GW (G0W0@PBE) predicts that the indium aluminum phosphide InAlP2 (P-4m2, #115) (+3% [001] uniaxial strain) has a calculated band gap of 2.11 eV. In the lab, Al0.5In0.5P (alloy, F-43m) shows a smallest direct gap of 2.61 eV (film, 6e+17 carriers per cm³, p-type cladding layer in laser structure, photoreflectance). AM05 gives cubic perovskite LaScO3 (Pm-3m) a calculated band gap of 2.75 eV. Experiment gives LaScO3 (Pnma) a band gap of 6.0 eV (onset of optical conductivity). N12 gives alpha-GeSe (Pnma) (at 2 GPa) a calculated band gap of 0.71 eV. Experimentally, GeSe (orthorhombic, Pnma) at ambient pressure has a band gap of 1.16 eV. GLLB-SC predicts that C10H4N2S2 (P-1, #2) (under an applied pressure of 4 GPa) has a calculated band gap of 1.97 eV. GW (G0W0@PBE) gives C12O12Ru4S4 (I-43m, #217) (under an applied pressure of 4.5 GPa) a calculated band gap of 4.04 eV. LAK predicts that the Mg-Zr-In compound MgZr4In5 (P4/mmm, #123) has a calculated band gap of 0.00 eV. HSE06 predicts that the magnesium mercury telluride Mg2Hg3Te5 (I-4m2, #119) (+1.6% (001) biaxial strain) has a calculated band gap of 0.99 eV. r2SCAN predicts that alpha-Cs2CdI4 (P21/m) has a calculated band gap of 3.37 eV. LDA gives Pb5GeSn4 (R3m, #160) a calculated band gap of 0.00 eV. WC predicts that Ag2P2S7 (C2/m) has a calculated band gap of 0.00 eV. HSE06 gives the cadmium tin lead selenide Cd3SnPbSe5 (R3m, #160) a calculated band gap of 0.45 eV. HSE06 gives the W-Pd-Pt compound W2Pd3Pt3 (C222, #21) a calculated band gap of 0.00 eV. HSE06 gives the mercury zinc sulfide HgZn3S4 (P-43m, #215) (ordered P-42m structure) a calculated band gap of 2.38 eV. HSE06+D3(BJ) gives W2VSe4Te2 (P3m1, #156) (-1% (0001) biaxial strain) (remark: doubtful) a calculated band gap of 0.30 eV. rMS-RPBEl gives Li2TlICl2 (I-42m, #121) a calculated band gap of 3.56 eV. r2SCAN gives the rubidium potassium zinc sulfide RbKZnS (F-43m, #216) a calculated band gap of 2.22 eV. SOGGA11 predicts that ZrTi3Co2Ni2Ge4 (Pm, #6) (under an applied pressure of 6 GPa) has a calculated band gap of 0.00 eV. HSE06 predicts that Nb4MoSi3C8 (P3m1, #156) (+0.8% (0001) biaxial strain) has a calculated band gap of 0.00 eV. PBEsol gives Nb4CN3 (Cmmm) a calculated band gap of 0.00 eV. SCAN0 gives Cu2C2N2TeSe (P3m1, #156) a calculated band gap of 3.04 eV. PBEsol predicts that the Mn-Sn compound Mn8Sn (I4/mmm, #139) has a calculated band gap of 0.00 eV. HSE06 predicts that the strontium copper oxide SrCu2O2 (I41/amd, #141) has a calculated band gap of 3.21 eV. In the lab, it shows an optical gap of 3.3 eV (tetragonal, direct, approximate). QSGW predicts that LiO (dilithium peroxide) (Cmce, #64) has a calculated band gap of 8.24 eV. As measured, LiO (P63/mmc) has an optical gap of 3.0 eV (powder, 295 K, UV/Vis diffuse reflectance). optB88-vdW gives HfSeTe (P21/m, #11) a calculated band gap of 0.00 eV. HSE06 gives the Ir-Ni compound IrNi (I41/amd, #141) a calculated band gap of 0.00 eV. HSE06 predicts that GaBPAs (R3m, #160) has a calculated band gap of 0.70 eV. MVS gives LaPdAuSn2 (P4/nmm) (+1.5% uniaxial strain along [110]) a calculated band gap of 0.00 eV. BEEF-vdW gives the Sr-La-Pd compound SrLa2Pd9 (R-3m, #166) (under an applied pressure of 12 GPa) a calculated band gap of 0.00 eV. HSE06 predicts that Zr2N2O (C2/m, #12) (+3% biaxial (100) strain at constant perpendicular cell length) has a calculated band gap of 2.82 eV. HSE06 gives Fr3RbCu4 (Pmmm) (on the lattice of Fr3RbAu4) a calculated band gap of 0.00 eV. PBEsol predicts that the Eu-Mg-Zn-Al compound Eu2MgZnAl6 (C222, #21) (+1.5% (100) biaxial strain) has a calculated band gap of 0.00 eV. r2SCAN gives Ge3SSe5 (P31m, #157) (at the lattice parameters of Pt3SSe5) a calculated band gap of 0.00 eV.